In experiments on MnNb4S8 (P63/mmc), the volume is 18.39 Å³/atom (diffraction). DFT-r2SCAN gives MnNb4S8 (space group P63/mmc) a V/N of 18.8 Å^3/atom.
DFT-r2SCAN gives monoclinic TcReCa2O6 (space group P21/c) a V/N of 11.6 Å^3/atom.
DFT-r2SCAN predicts that tetragonal BaGeN2 (space group I-42d) has a V/N of 15.8 Å^3/atom.
r²SCAN+rVV10 predicts that tetragonal TlPr2Sb4 (space group P-4m2) has a V/N of 30.9 Å^3/atom.
r²SCAN+rVV10 predicts that Cs2ThBr6 (space group Fm-3m) has a V/N of 38.1 Å^3/atom.
r²SCAN+rVV10 predicts that BaSrHf2Te6 (space group P21/m) has a V/N of 32.4 Å^3/atom.
DFT-PBE gives tetragonal BiZr2 (space group I4/mmm) a V/N of 24.1 Å^3/atom.
Measurements on CsVP2O7 (P21/c) find a volume of 14.11 Å³/atom (diffraction). r²SCAN+U gives CsVP2O7 (space group P21/c) a V/N of 14.3 Å^3/atom.
DFT-PBE gives cubic AuNa (space group Fm-3m) a V/N of 27.6 Å^3/atom.
Experimentally, Mn5O8 (C2/m) has a volume of 10.42 Å³/atom (diffraction). r²SCAN+rVV10 predicts that monoclinic Mn5O8 (space group C2/m) has a V/N of 10.2 Å^3/atom.
DFT-r2SCAN predicts that tetragonal Cu4La3Ba2O11 (space group I4mm) has a V/N of 14.0 Å^3/atom.
DFT-r2SCAN gives Ca3TeO6 (space group P21/c) a V/N of 13.0 Å^3/atom.